Computed values

Crystal & Space group & System & Method & Remark & Result & experimental value \\
\hline
MoSeTe & #187 & - & PET-OMat-S (machine-learned potential) & doubtful: it includes the strain energy of another functional's geometry & enthalpy of formation -0.44 eV atom⁻¹ & - \\
hcp Cu & - & - & DFT (LDA) & - & average volume per atom 11.0 Å^3/atom & Cu (Fm-3m): volume 11.81 Å³/atom (diffraction) \\
VBr3 & - & sheet, +1.5% biaxial strain in its plane & DFT-PBE & - & highest spin magnetic moment among all atomic sites 1.840 Bohr magnetons & - \\
TbN & #225 & - & DFT-PBE & - & unit-cell edge length a 4.909 Å; ρ 9.712 g cm⁻³; average nearest-neighbor distance ⟨dNN⟩ 2.454 Å & a = 4.933 Å (NaCl type), density 9.55 g/cm³ (cubic, 298 K) \\
ordered Ga0.5Al0.5N & #156 & +1.2% (0001) biaxial strain & DFT-PBE & - & theoretical lowest direct band-gap energy E_dir 2.304 eV & - \\
ordered Sn0.3Ge0.4Si0.3 & #8 & +1.6% (100) biaxial strain & DFT-PBE & - & ΔE vs. the undeformed cell 4.817 meV per atom; direction-averaged in-plane stress σip (positive for tension) 1.871 GPa & - \\
TiZrSeS3O2 & - & two-dimensional (2D) nanosheet, strained +4% along both in-plane axes & DFT-PBEsol & doubtful & E_vac − E_CBM 4.65 eV & - \\
GePbCSn & #115 & -2.4% (001) biaxial strain & PBE+D3(BJ) & doubtful & N(E) within ~0.2 eV of EF 0.231 states/eV per atom; ΔE vs. the undeformed cell 6.554 meV per atom & - \\
Nb5TaTiN7 & #107 & +1.2% shear deformation between [001] and [100] & DFT-PBE & - & N(E) within ~0.4 eV of EF 0.452 states/eV per atom; ΔE vs. the undeformed cell 0.388 meV per atom; shearing stress 0.999 GPa & - \\
InGaAlP3 & P3m1 & - & GFN1-xTB (tight binding) & - & elastic stiffness c44 29.27 GPa & - \\
Al2InN3 & #36 & +1% (001) biaxial strain & DFT-r2SCAN & - & average volume per atom 12.0 Å^3/atom & - \\
Sn2Ir & #225 & - & DFT-PBEsol & - & unit-cell edge length a 6.346 Å; ρ 11.16 g cm⁻³; average nearest-neighbor distance ⟨dNN⟩ 2.748 Å & a = 6.34 Å (fluorite, 298 K) \\
GaTe & - & two-dimensional (2D) nanosheet, uniaxially strained in-plane by +1.5%, normal to a shortest lattice vector & DFT-PBE & - & hole conductivity effective mass (directional harmonic mean) 1.621 mₑ; ΔE vs. the undeformed cell 1.265 meV per atom; uniaxial stress (tension positive) 0.790 N/m & - \\
high quartz (SiO2) & - & +3% (0001) biaxial strain & PBE0@PBE & - & theoretical lowest direct band-gap energy E_dir 8.439 eV & unstrained SiO2 (P42/mnm): optical gap 8.75 eV (single crystal, 290 K, optical absorption threshold) \\
Sc6CdB2Sb & P4/mmm & +3.6% uniaxial strain along [001] & PET-OMAD-S (machine-learned potential) & - & ΔE vs. the undeformed cell 12.20 meV per atom; uniaxial stress (tension positive) 5.470 GPa & - \\
CsInI2 & P-3m1 & - & DFT-PBEsol & - & average volume per atom 48.0 Å^3/atom & - \\
Mo3S5Te & - & two-dimensional (2D) nanosheet, strained +2% along both in-plane axes & DFT-PBEsol & - & average nearest-neighbor distance ⟨dNN⟩ 2.438 Å; thickness d from the bottommost to the topmost atom 3.449 Å; smallest first-neighbour distance of tellurium 2.708 Å; maximum distance from Te to its first-shell neighbors 2.708 Å & - \\
ScInAl2Se6 & R3 & - & MACE-MPA-0 (machine-learned potential) & - & enthalpy of formation -0.89 eV atom⁻¹ & - \\
Ru7Nb5AlTi & #38 & - & DFT-PBE & - & average volume per atom 15.5 Å^3/atom & - \\
LuGaSb & Imma & - & DFT-PBE & - & ρ 8.231 g cm⁻³; average nearest-neighbor distance ⟨dNN⟩ 2.808 Å; unit-cell edge length a 4.951 Å; unit-cell parameter b 7.726 Å; lattice parameter c 7.731 Å; average distance from the Sb site to its 12 nearest neighbors 3.331 Å & - \\
NbBiSb2O10 & #6 & in the unit cell of TaNbSb2O10 & DFT-PBEsol & - & average nearest-neighbor distance ⟨dNN⟩ 1.952 Å; average distance from the Bi site to its 6 nearest neighbors 2.089 Å & - \\
AlSe & - & two-dimensional (2D) nanosheet, uniaxial strain εxx = -0.75%, x ∥ shortest lattice vector & PBEsol+D3(BJ) & - & hole conductivity effective mass (directional harmonic mean) 0.823 mₑ; ΔE vs. the undeformed cell 0.421 meV per atom; uniaxial stress (tension positive) -0.353 N/m & - \\
ordered W0.5Mo0.5S1.5Se0.5 & #156 & biaxially strained by +2% in the (0001) plane, cell otherwise fixed & GFN1-xTB (tight binding) & - & electron effective mass m* 0.80 mₑ & - \\
Ta2CuLiO6 & #146 & - & DFT-PBEsol & - & ρ 8.200 g cm⁻³; average nearest-neighbor distance ⟨dNN⟩ 1.958 Å; unit-cell edge length a 5.155 Å; lattice parameter c 13.95 Å; average distance from the Cu site to its 3 nearest neighbors 1.982 Å & - \\